First-principles data

PBE+D3 run on BaPSe3 [P21/c] finished: calculated smallest direct gap = 2.152 eV
GGA-PBEsol run on Y2HfO5 [Cmcm], (001) surface, 10.9 Å film (remark: doubtful: it includes the strain energy of another functional's geometry) finished: γ_surf = 1.4 J/m2
r²SCAN+D3(BJ) run on ordered CdI1.5Cl0.5 [R-3m, rhombohedral], nanosheet, 1L finished: ΔE_f = -1.0 eV per atom
GGA-PBE run on ZrTa2C3 [C2/m, monoclinic], Sc_Zr defect, 25% Sc-doped finished: a-axis length = 5.556 Å, b = 9.614 Å, c-axis lattice parameter = 5.569 Å, average distance from the impurity site to the 6 nearest atoms = 2.302 Å, ΔV/V (per-atom volumes) = -0.524 %
GGA-PBEsol run on ordered PbS0.5Se0.5 [P4/mmm, tetragonal], Se_Pb[0] defect (next to 2 S and 4 Se), calculated in a cell of 32 atoms (remark: doubtful: the moment doesn't fit the electron count, so bands are partly filled on this k-mesh) finished: total spin moment m_s of the cell = 0.664 μ_B, maximum spin magnetic moment on a single atom = 0.182 μ_B
r2SCAN meta-GGA run on ZrSiC2 [P3m1, trigonal], B_C defect (site 2 of 6), substitution level 1/24 finished: total spin moment m_s of the cell = 0.994 μ_B, maximum spin magnetic moment on a single atom = 0.184 μ_B
r2SCAN meta-GGA run on Y4MgZnS8 [F-43m] finished: effective mass of electrons = 0.34 m_e
rSCAN run on ordered W0.5Mo0.5Te2 [Pmma, orthorhombic], nanosheet, 1L finished: directional harmonic mean hole mass ⟨1/m_h*⟩⁻¹ = 0.530 m_e
DFT-LDA run on Sn6Ge3Si5 [P1, triclinic] finished: density of electronic states g(E) within roughly 0.4 eV on either side of the Fermi level = 0.094 states/eV per atom
GGA-PBEsol run on ordered Hg0.5Zn0.5S0.5Se0.5(11-20) surface [R3m, rhombohedral], 16.3 Å thick film finished: avg. NN distance r_NN = 2.377 Å, slab thickness between the outermost nuclei = 14.78 Å, minimum atomic pair distance r_min = 2.255 Å
HSE06@PBE run on anatase hafnia(001) surface, 7.8 Å thick film finished: calculated smallest direct gap = 5.655 eV [measured: bulk HfO2 (monoclinic, P21/c): smallest direct gap 5.61 eV (powder, 300 K, diffuse reflectance)]
PET-MAD-S 1.6 (machine-learned potential) run on ordered AlP0.75As0.25 [R3m, rhombohedral] finished: ΔE_f = -0.7 eV per atom
WC run on Mg2Cd2SSeTe2 [Pmm2] finished: effective mass of electrons = 0.14 m_e
PBE+D3(BJ) run on Ga2AlAs3(11-20) surface [P3m1, trigonal], 8.0 Å thick film finished: electron affinity χ = 4.1 eV
GLLB-SC run on MoTeSe [C2/m, monoclinic], nanosheet, thickness of 2 layers (remark: doubtful) finished: effective mass of electrons = 0.65 m_e
GGA-PBE run on Au2SnTe3(100) surface [Imm2, orthorhombic], 6.8 Å thick film finished: density of electronic states g(E) within roughly 0.2 eV on either side of the Fermi level = 0.299 states/eV per atom
r²SCAN+rVV10 run on LiBiCl4 [C2/m, monoclinic] finished: calculated smallest direct gap = 3.432 eV
rev-vdW-DF2 run on ordered WAsI0.75Br0.25 [Pm, monoclinic] finished: mean atomic volume = 23 Å3/atom
GGA-PBEsol run on SnSi5 [Imm2, orthorhombic] finished: ΔE_f = 0.1 eV per atom
revTPSS run on Ba2RuTaO6 [Fm-3m, cubic], Mo_Ta defect, substitution level 1/4 (remark: doubtful: it includes the strain energy of another functional's geometry) finished: substitutional energy = 3.0 eV
HSE06@PBE run on MgBe2As2 [P-3m1, trigonal] finished: calculated smallest direct gap = 3.149 eV
DFT-LDA run on WSSe [R3m, rhombohedral], nanosheet, thickness of 2 layers (remark: doubtful) finished: electron affinity χ = 4.8 eV
DFT-LDA run on YTaBr8 [P2, monoclinic] finished: calculated band gap = 1.3 eV
r2SCAN meta-GGA run on Cu2NiSn [Cmcm, orthorhombic] finished: density of electronic states g(E) within roughly 0.2 eV on either side of the Fermi level = 0.441 states/eV per atom
DFT-LDA run on α-quartz GeO2 [P3221], (0001) surface, 9.6 Å film (remark: doubtful: it includes the strain energy of another functional's geometry) finished: γ_surf = 0.5 J/m2
GGA-PBE run on alpha-quartz silica(0001) surface, 5.5 Å thick film finished: electron affinity χ = 4.7 eV [measured: SiO2 (amorphous): electron affinity 0.9 eV (300 K, approximate)]
DFT-LDA run on Cr3Fe2 [C2/m, monoclinic] finished: minimum atomic pair distance r_min = 2.353 Å
rev-vdW-DF2 run on ordered Ti0.5Hf0.5Se2 [P-3m1, trigonal] finished: density of electronic states g(E) within roughly 0.4 eV on either side of the Fermi level = 0.245 states/eV per atom
r2SCAN meta-GGA run on Heusler MnRh2Ge [Fm-3m], (110) surface, 4.3 Å film finished: density of electronic states g(E) within roughly 0.2 eV on either side of the Fermi level = 0.530 states/eV per atom, DOS spin polarization near E_F = -2.05 %, maximum spin magnetic moment on a single atom = 4.110 μ_B
GGA-PBE run on tetragonal tungsten disilicide(001) surface [I4/mmm, tetragonal], 7.8 Å thick film (remark: doubtful: it includes the strain energy of another functional's geometry) finished: γ_surf = 2.5 J/m2
PET-MAD-S 1.6 (machine-learned potential) run on PtGe4 [P4/nbm, tetragonal] (remark: without LO-TO splitting) finished: ω_max(Γ) = 197 1/cm
PBE+D3(BJ) run on LaIn3 [Pm-3m] (remark: doubtful) finished: ⟨v_F⟩ = 4.822 10⁵ m/s